Computed values

r²SCAN+rVV10 gives hexagonal cadmium monosulfide (CdS) (P63/mmc, No. 194) an atomic volume of 20.4 Å3/atom. Experiment gives CdS (F-43m) a volume of 24.81 Å³/atom (diffraction). DFT (r2SCAN) gives cubic MoHf (Pm-3m, No. 221) (lattice parameters set to TiMo values) a density of states within about 0.2 eV of the Fermi energy of 1.393 states/eV per atom and a ⟨vF⟩ of 5.284 10⁵ m/s. DFT (LDA) gives Hg2Zn3SeTe4 (Imm2) (remark: doubtful: the gap is so narrow that the bands may be crossed or inverted) a calculated minimum direct band gap of 0.083 eV. DFT (r2SCAN) predicts that orthorhombic TiHf4C5 (Immm, No. 71) (-1.6% biaxial strain parallel to (100)) has a lattice parameter a of 3.266 Å, a unit cell dimension b of 4.512 Å, a cell parameter along the c axis of 15.93 Å, a mass per unit volume of 11.63 g cm⁻³, an average distance from each atom to its closest neighbor of 2.251 Å and a shortest center-to-vertex distance in the Hf coordination polyhedron of 2.256 Å. CHGNet 0.3.0 (machine-learned potential) gives monoclinic Bi2RbCsF8 (P2/m, No. 10) an atomic volume of 19.6 Å3/atom. DFT-PBE predicts that cubic MnLa3Br3 (Pm-3m, No. 221) (antiferromagnetic order between adjacent (001) planes) has a density of states within about 0.4 eV of the Fermi energy of 0.898 states/eV per atom, a largest local magnetic moment (spin contribution) of 3.061 Bohr magnetons and a ΔE vs. FM start of -91.52 meV per Mn atom. rVV10 predicts that hexagonal RuPBr (P-6m2, No. 187) (external pressure of 0.5 GPa) has an atomic volume of 21.0 Å3/atom. DFT-PBE gives orthorhombic Ru5Re3 (Pmm2, No. 25) a density of states within about 0.2 eV of the Fermi energy of 0.751 states/eV per atom. DFT-PBE gives WCo3 (Pmmm) (spins alternating (110) planes) (remark: doubtful: it includes the strain energy of another functional's geometry) a relative energy (reference: run with ferromagnetic initial moments) of 33.18 meV per Co atom. WC predicts that orthorhombic Pt3Rb2S4 (Fmmm, No. 69) (lattice parameters set to Rb2Ni3S4 values) has a calculated energy band gap of 0.47 eV. rev-vdW-DF2 gives CoAgAl (I4mm) (+1.6% uniaxial strain along [001], other dimensions held) a calculated energy band gap of 0.00 eV. GW (G0W0@PBE) predicts that cubic hafnium(IV) silicate (HfSiO4) (F-43m, No. 216) has a calculated minimum direct band gap of 7.003 eV. PBE+D3(BJ) gives monoclinic As2P5Cl3 (Cm, No. 8) a lattice parameter a of 13.29 Å, a unit cell dimension b of 3.382 Å, a cell parameter along the c axis of 10.23 Å, a mass per unit volume of 3.093 g cm⁻³, an average distance from each atom to its closest neighbor of 2.381 Å and a ∠(a, c) of the conventional cell of 106.2 degrees. DFT-PBE gives a 2D sheet of Re2Se3S an average distance from each atom to its closest neighbor of 2.458 Å, a height difference Δz between the highest and lowest atoms of 3.549 Å, a lattice parameter a of 3.127 Å, a unit cell dimension b of 5.912 Å and an average distance from the Re site to its 6 nearest neighbors of 2.519 Å. DFT-PBEsol predicts that tetragonal ZrNbO4 (P-4m2, No. 115) has a formation energy of -2.95 eV/atom. rSCAN predicts that tetragonal CdPbSTe (P4/mmm, No. 123) (external pressure of 2 GPa) has an atomic volume of 27.0 Å3/atom. HSEsol predicts that HfSnSe4 (P-4m2) has a calculated energy band gap of 0.00 eV. DFT-PBEsol predicts that a 2D sheet of HfSSe (lattice parameters set to MoSSe values) has a density of states within about 0.2 eV of the Fermi energy of 0.459 states/eV per atom. DFT-PBEsol predicts that monoclinic Pd2PtTiSi4 (Pm, No. 6) (-2% [010] uniaxial strain) has a maximum first-shell bond length around silicon of 2.694 Å and a ⟨ε⊥⟩ of 0.766 %. HSE06@PBE gives cubic Al4Sb3As (P-43m, No. 215) a calculated minimum direct band gap of 1.458 eV. WC predicts that Co6Pd (C2/m) has a density of states within about 0.2 eV of the Fermi energy of 1.035 states/eV per atom, a spin polarization around the Fermi energy of -72.96 % and a largest local magnetic moment (spin contribution) of 1.706 Bohr magnetons. DFT (LDA) gives tetragonal chromium(III) nitride (CrN) (I4/mmm, No. 139) (+1.2% biaxial strain parallel to (001)) a lattice parameter a of 2.878 Å, a cell parameter along the c axis of 3.995 Å, a mass per unit volume of 6.625 g cm⁻³, an average distance from each atom to its closest neighbor of 1.997 Å, a shortest center-to-vertex distance in the N coordination polyhedron of 1.997 Å and a maximum first-shell bond length around nitrogen of 2.035 Å. Measurements on unstrained CrN (B1, Fm-3m) find a density of 6.1 g/cm³ (X-ray density). DFT-PBE predicts that a 2D sheet of MoTa4S10 has a density of states within about 0.2 eV of the Fermi energy of 0.506 states/eV per atom. DFT-PBE gives CeRhIn5 (P4/mmm) (-1.2% biaxial strain in the (001) plane) an atomic volume of 23.7 Å3/atom.